Crystal & Symmetry & System & Functional & Remark & Result & experiment \\
\hline
cubic cadmium(II) fluoride & - & - & r2SCAN & - & volume 13.1 Å³ per atom & volume = 13.03 Å³/atom (diffraction) \\
2H-germanium & - & +3.6% biaxial strain in the (0001) plane, other dimensions held & GFN1-xTB (tight binding) & - & energy relative to the unstrained cell 29.13 meV/atom; mean in-plane stress, positive in tension 4.734 GPa & - \\
RuCo2Si6 (ruthenium cobalt silicide) & I4/mmm, No. 139 & - & PBEsol & - & volume 13.3 Å³ per atom & - \\
In4B4As3Bi5 & Pmm2, No. 25 & on the lattice of In4B4As3Sb5 & PBEsol & - & mean distance to the nearest neighbour 2.363 Å; mean distance from the Bi site to its 2 nearest neighbours 2.355 Å & - \\
wurtzite zinc telluride & - & - & PBE & - & volume 29.6 Å³ per atom & volume = 27.59 Å³/atom (diffraction) \\
PbMg5S3Se3 & Cm & - & PBEsol & - & electron effective mass 0.34 electron masses & - \\
In3GaAlN5 (indium gallium aluminum nitride) & R3m, No. 160 & - & r2SCAN & - & hole mass (harmonic mean over directions) 0.248 m_e & - \\
calcite-type zinc(II) carbonate & - & +1.6% biaxial strain in the (0001) plane, other dimensions held & r2SCAN & - & electron effective mass 0.66 electron masses & - \\
Cd6Se5Te & R3, No. 146 & - & bond-order (force field) & - & volume 28.5 Å³ per atom & - \\
Ti2CO & R-3m, No. 166 & +1% biaxial strain in the (11-20) plane & PBE & - & volume 10.2 Å³ per atom & - \\
Mg3ZnO4 (magnesium zinc oxide) & Pm-3m, No. 221 & +2.4% shear strain between [001] and [110] & r2SCAN & - & calculated band gap 3.04 eV & - \\
lanthanum lutetium oxide (LaLuO3) & P3m1, No. 156 & +0.75% biaxial strain in the (0001) plane & GW (G₀W₀@PBE) & doubtful: the result may have an error that comes from the set-up or the analysis & calculated smallest direct gap 5.466 eV & LaLuO3 (Pnma): optical gap = 5.6 eV (at an unstated temperature, on a single crystal) \\